Task: estimate the PBE+D3 result for hexagonal ordered InGa₀.₅Al₀.₅Se₃ in P6̄m2 (remark: doubtful: it includes the strain energy of another functional's geometry).
Answer: formation energy -0.50 eV/atom

Task: estimate the LDA result for iridarsenite (iridium diarsenide).
Answer: electron effective mass 0.40 m_e

Q: What does PBE give for a 2D slab of ferrous selenide (+1% biaxial strain in its plane) (remark: doubtful)?
A: The work function is 4.39 eV.

Task: estimate the PBE result for hexagonal CrNiAs in P6̄2m.
Answer: volume 13.5 Å³/atom
Experiment gives it a volume of 13.09 Å³/atom (diffraction).

Q: What does PBE+U give for hexagonal Sr₃CaV₂O₉ in P6̄2c?
A: The formation energy is -2.99 eV/atom.

Task: estimate the LDA result for rhombohedral RuPtNi₂Al₄ in R3̄m (remark: doubtful: it includes the strain energy of another functional's geometry).
Answer: formation energy -0.72 eV/atom

Task: estimate the SevenNet-l3i5 (machine-learned potential) result for trigonal Pb₂MgS₂Se in P3̄m1 (+3% biaxial strain in the (0001) plane, other dimensions held) (remark: without LO-TO splitting).
Answer: highest zone-center phonon 222 cm-1

Task: estimate the PET-OMat-S (machine-learned potential) result for Ta3NbC2N2 in P3m1.
Answer: lowest optical phonon at the zone centre (negative if imaginary) 40.91 cm⁻¹